When 3R-AlCuO2 ((10-10)-plane biaxial strain: +1.5%, cell clamped out of plane) is calculated with HSE06 hybrid DFT, the calculated minimum direct energy gap is 4.028 eV.
We ran HSE06 hybrid DFT on AgAlS2 (space group P3m1) (+1.5% biaxial strain in the (0001) plane) and found that its calculated minimum direct energy gap is 3.013 eV. When AgAlS2 (I-42d) is measured, the band gap is 3.19 eV (the energy of the direct band-edge exciton, at 300 K, by thermoreflectance spectroscopy, on a single crystal).